Calculated properties

DFT-r2SCAN run on CeVO3 (Pnma) finished: volume per atom = 11.9 Å3/atom; vs lab value: volume = 11.87 Å³/atom (diffraction)
r2SCAN+U run on Zn8Fe4SbO4(PO4)7 (P1) finished: volume per atom = 12.4 Å3/atom
r2SCANh run on Zn26InS27 (F-43m) finished: volume per atom = 19.9 Å3/atom
DFT-r2SCAN run on pyrite-type magnesium ditelluride (Pa-3) finished: volume per atom = 29.6 Å3/atom; vs lab value: volume = 28.89 Å³/atom (diffraction)
HSEsol run on Mg8Hg16Cd7GeS32 (I-42m) finished: volume per atom = 24.3 Å3/atom
DFT-r2SCAN run on Sc3Ga5O12 (P-1) finished: volume per atom = 11.4 Å3/atom
DFT-r2SCAN run on Heusler ScPt2Sn finished: volume per atom = 17.7 Å3/atom; vs lab value: volume = 17.28 Å³/atom (diffraction)
r2SCAN+rVV10 run on Ta7S12 (C2/m) finished: volume per atom = 18.5 Å3/atom